With r2SCAN+rVV10, we obtain for Au5 La1 in F-43m, No. 216 a density of 15.53 g/cc, a cohesion energy of 4.40 eV per atom and a density of states at the Fermi energy of 0.48 per eV per atom.

With HSE06 hybrid DFT, we obtain for Ca1 H6 Ir1 K1 in F-43m, No. 216 a computed minimum direct band gap of 4.61 eV.

With r2SCAN meta-GGA, we obtain for BaZn7S8 in P-4m2 (temperature: 300) an isotopically pure average lattice thermal conductivity at room temperature (r2SCAN, BTE) of 5.38 W m-1 K-1, a r2SCAN BTE 4ph share of heat-carrying phonon scattering at room temperature of 13 % and a Λ_50 at room temperature (phonon BTE, r2SCAN) of 39.9 nm.

With r2SCAN meta-GGA, we obtain for FeAsTe in P21/c a heat of formation of -0.1 eV per atom.

With HSE06 hybrid DFT, we obtain for Ba1 Cl3 F3 Pb2 in P-62m, No. 189 an ε_inf of 3.91, a lowest optic-mode frequency ω_opt,min of -36 cm^-1 and a highest vibrational frequency of 261 cm^-1.

Calculations on K1 Li2 P1 S4 in I-42m, No. 121 with r2SCAN meta-GGA yield a low-frequency dielectric constant of 7.

With r2SCAN meta-GGA, we obtain for zircon-type ScVO4 in I41/amd an ε_inf of 4.66, a lowest optic-mode frequency ω_opt,min of 104 cm^-1, a highest Γ-point phonon frequency including LO–TO splitting of 975 cm^-1, a largest principal refractive index of 2.28 and a maximum principal value of the scandium Born effective charge tensor of 4.68 e.

Calculations on Cd2 Mg1 Sr1 in Fm-3m, No. 225 with r2SCAN, for the best-conducting or the mean polarisation yield an energy of the lowest-lying plasmon mode for the most conducting or the mean polarization of 8.69 eV.

Calculations on C1 Y3 in C2/m, No. 12 (wavelength: 633, thickness: 10) with r2SCAN+rVV10, for the best-conducting or the mean polarisation yield an energy of the lowest-lying plasmon mode for the most conducting or the mean polarization of 12.57 eV.

With r2SCAN+rVV10, we obtain for CaInN in P4/nmm a density of 5.19 g/cc, a cohesion energy of 3.95 eV per atom and a density of states at the Fermi energy of 0.12 per eV per atom.

In the lab, Pb3O4 (P42/mbc) shows a refractive index of 2.42 (at 671 nm, mineralogical index in lithium light). In the lab, Pb3O4 (tetragonal, P42/mbc) shows a size of the birefringence of 0.01 (at 589 nm). With r2SCAN, of the electrons alone, at long wavelengths, we obtain for lead tetroxide in Pbam, No. 55 an index of refraction (n) of 2.431 and a birefringence Δn of 0.189.

With HSE06 hybrid DFT, we obtain for Cu3 Na1 Se2 in C2/m, No. 12 a computed minimum direct band gap of 0.84 eV.

With HSE06 hybrid DFT, we obtain for Na2TlAgF6 in R3 a computed minimum direct band gap of 2.72 eV.

Calculations on potassium hexafluoroaurate(V) in R-3, No. 148 (temperature: 300) with Boltzmann equation in r2SCAN yield a r2SCAN direction-averaged lattice thermal conductivity κ_L at room temperature of 0.62 W m-1 K-1, a lowest principal lattice thermal conductivity at room temperature from the phonon Boltzmann equation with r2SCAN force constants of 0.60 W m-1 K-1, a max-to-min anisotropy ratio of the phonon thermal conductivity at room temperature from r²SCAN BTE calculations of 1.12, a mean fractional phonon linewidth at room temperature from r²SCAN Boltzmann transport calculations of 7.7 % and a fractional contribution of intermode tunnelling to κ_ph at room temperature from the phonon Boltzmann equation in r2SCAN of 27 %.

With r2SCAN, of the electrons alone, at long wavelengths, we obtain for In1 Sb1 Te1 Zn1 in R3m, No. 160 a birefringence Δn of 0.058 and an index of refraction (n) of 3.279.

Calculations on BaC4O4 in I4/mcm with r2SCAN meta-GGA yield an ε_inf of 3.17.

Calculations on YSbBr3Cl3 in R3 with HSE06+D3 yield a computed band gap E_g of 4.3 eV.

In the lab, UO2(SO4) (phase not stated) shows a density of 5.24 g/cm³. Calculations on uranyl sulphate in P4_122, No. 91 with r2SCAN meta-GGA yield a density of 4.00 g/cc, an energy above the convex hull of competing phases of 45 meV per atom and a cohesion energy of 5.51 eV per atom.

Calculations on Ge12 Pt4 Y1 in Im-3, No. 204 with r2SCAN meta-GGA yield a mean atomic volume of 19 Å³/atom.

With DFT (PBEsol), we obtain for HfRu3C in Pm-3m a net magnetization of 0.0 μB/atom.

Calculations on Be2 W1 in Fd-3m, No. 227 with r2SCAN meta-GGA yield a heat of formation of -0.3 eV per atom.

Calculations on Cs1 F6 Lu1 Na2 in P2_1, No. 4 with r2SCAN meta-GGA yield a density of 4.53 g/cc, an energy above the convex hull of competing phases of 57 meV per atom and a cohesion energy of 4.76 eV per atom.

Calculations on ZnAlAsTe in R3m with r2SCAN+rVV10 yield a computed minimum direct band gap of 1.61 eV.

With r2SCAN meta-GGA, we obtain for As3 B1 Nb4 in P-6m2, No. 187 a net magnetization of 0.0 μB/atom.